Simulation summary

Task: estimate the PBE+D3(BJ) result for In8 S2 Se3 Te3 (space group P3m1).
Answer: volume 30.5 Å³/atom

Q: What does MACE-MPA-0 (machine-learned potential) give for CoPdNi2Si8 (space group Cm)?
A: The volume is 14.0 Å³/atom.

Q: What does PBE+D3(BJ) give for S1 Se3 Sn2 (space group P3m1)?
A: The volume is 24.8 Å³/atom.

Task: estimate the MACE-MPA-0 (machine-learned potential) result for magnesium silicon arsenide (MgSiAs2) (space group R-3m).
Answer: volume 18.8 Å³/atom

Task: estimate the MACE-MPA-0 (machine-learned potential) result for cubic ZrO2 (space group Fm-3m) (at 6 GPa).
Answer: volume 11.2 Å³/atom
When ZrO2 (Fm-3m) at ambient pressure is measured, the volume is 10.99 Å³/atom (diffraction).

Task: estimate the SevenNet-0 (machine-learned potential) result for Cd1 Hg1 Se2 (space group P3m1).
Answer: volume 30.5 Å³/atom

Q: What does PBE give for Al1 Ga1 N4 Y2 (space group Pm)?
A: The volume is 14.8 Å³/atom.

Task: estimate the GFN1-xTB (tight binding) result for rock-salt PbSe (space group Fm-3m).
Answer: volume 26.0 Å³/atom
Experiment gives it a volume of 28.71 Å³/atom (diffraction).

Task: estimate the rSCAN result for anatase titanium(IV) oxide (at 12 GPa).
Answer: volume 10.8 Å³/atom
Experiment gives TiO2 (I41/amd) at ambient pressure a volume of 11.35 Å³/atom (298 K, diffraction).

Task: estimate the r²SCAN result for rock-salt scandium monoarsenide.
Answer: volume 20.6 Å³/atom
Experimentally, ScAs (Fm-3m) has a volume of 20.39 Å³/atom (diffraction).

Task: estimate the PBE+D3(BJ) result for HfZrS4 (space group P-3m1).
Answer: volume 21.6 Å³/atom

Task: estimate the SevenNet-0 (machine-learned potential) result for Mo1 O6 W1 (space group Pmm2).
Answer: volume 14.5 Å³/atom